First-principles data

Crystal  Space group  Method  Cell volume per atom [Å³/atom]  observed
Ni2Co  Immm  r2SCAN  10.6  -
ordered Cs0.8K0.2Br  I4/mmm  r2SCAN+rVV10  45.0  -
Sn2Ca3N2  P2_1/m  r2SCAN  21.5  -
Ti4SiP  P4/mcc  r2SCAN  15.0  -
C14H10Br2Cu2N4  P2_1/c  r2SCAN+rVV10  11.4  -
NbPbRbS4  P2_1/m  r2SCAN+rVV10  29.1  -
Th2Te3O11  P21/c  r2SCAN  13.7  volume 13.53 Å³/atom (293 K, diffraction)
ordered Na1.5Li0.5TiF6  P-42_1c  r2SCAN  12.9  -
PtPdLaSi  P4/nmm  r2SCAN  20.5  -
Rh5Sc2Si  Pbam  r2SCAN  14.5  -
Np2FrO6  P-1  r2SCAN  19.6  -
Sn2OBr2  C2/m  r2SCAN+rVV10  27.3  -